Calculated properties

SiO2 (space group P6322), at 6 GPa
functional: GLLB-SC
theoretical energy band gap: 9.91 eV
lab value: SiO2 (phase not stated) at ambient pressure: band gap = 9.0 eV (300 K)

InAlO3 (space group R3)
functional: HSE06@PBE
theoretical energy band gap: 4.05 eV

Ga7AlN8 (space group Cm)
functional: HSE06 hybrid DFT
theoretical energy band gap: 3.48 eV

2H-WSe2 (space group P63/mmc)
functional: PBE0@PBE
theoretical energy band gap: 1.91 eV
lab value: band gap = 1.2 eV (n-type)

MnBi2Se4 (space group C2/m)
functional: DFT (PBE)
theoretical energy band gap: 0.26 eV

HfSi3O8 (space group P2/m)
functional: r2SCAN+D3(BJ)-ATM
theoretical energy band gap: 2.28 eV

ZrSnSe4 (space group P-3m1)
functional: GW (G0W0@PBE)
theoretical energy band gap: 0.92 eV

Ba3Sn2 (space group P43212), uniaxial [001] strain of -0.5%
functional: mBJ
remark: doubtful: the k-points may have missed a band edge, or a crossing of bands
theoretical energy band gap: 0.70 eV

LaBiLu2O6 (space group Pm), constrained to the LaYLu2O6 lattice
functional: DFT (PBE)
theoretical energy band gap: 3.04 eV

Mo2Co (space group I4/mcm), constrained to the Ta2Co lattice
functional: SCAN
theoretical energy band gap: 0.00 eV

Ba2ZrSnO6 (space group P4/mmm), ε_biax = +2.4% in the (001) plane
functional: HSE06@PBE
theoretical energy band gap: 3.42 eV
lab value: unstrained BaZr0.5Sn0.5O3 (alloy, Pm-3m): band gap = 4.2 eV (UV-vis diffuse reflectance at room temperature)

YAgOS (space group I-4m2)
functional: HSE06 hybrid DFT
theoretical energy band gap: 0.95 eV

lead hafnate (space group Pm-3m), constrained to the PbTiO3 lattice
functional: DFT (PBE)
theoretical energy band gap: 2.45 eV
lab value: unstrained PbHfO3 (perovskite, Pbam): band gap = 3.4 eV (optical measurement)

MgCd2ZnS4 (space group P3m1), +0.5% biaxial strain in the (0001) plane
functional: PBEsol+D3(BJ)
theoretical energy band gap: 1.51 eV

anti-CdCl2-type cesium oxide, -3.6% (0001) biaxial strain, out-of-plane dimension fixed
functional: HSE06@PBE
theoretical energy band gap: 2.61 eV
lab value: Cs2O (R-3m): band gap = 2.1 eV (n-type, approximate)

ordered W0.5Mo0.5Se2, nanosheet, +2% in-plane biaxial strain
functional: revTPSS
theoretical energy band gap: 1.29 eV

WReSe4 (space group P-6m2), at 2 GPa
functional: r2SCAN meta-GGA
theoretical energy band gap: 0.00 eV

potassium hexafluorobromate (space group R-3)
functional: DFT (PBE)
theoretical energy band gap: 3.94 eV

InAu2N (space group P4/mmm)
functional: WC
theoretical energy band gap: 0.00 eV

Ga5AlNAs5 (space group Pm)
functional: HSEsol
remark: doubtful: the step to a band edge, which was taken from another method's bands, may not hold here
theoretical energy band gap: 0.00 eV

ordered AlSb0.75As0.25 (space group P-43m)
functional: HSE06 hybrid DFT
theoretical energy band gap: 1.37 eV

stannite Cu2CdSnSe4 (space group I-42m), +1% uniaxial strain along [110]
functional: optB86b-vdW
theoretical energy band gap: 0.00 eV
lab value: unstrained Cu2CdSnSe4 (tetragonal, I-42m): band gap = 0.96 eV

wurtzite gallium arsenide (space group P63mc)
functional: B3LYP
theoretical energy band gap: 1.46 eV
lab value: GaAs (zincblende, F-43m): band gap = 1.4 eV

ScInGaN3 (space group P-3m1), constrained to the ScInAlN3 lattice
functional: r2SCAN meta-GGA
theoretical energy band gap: 1.37 eV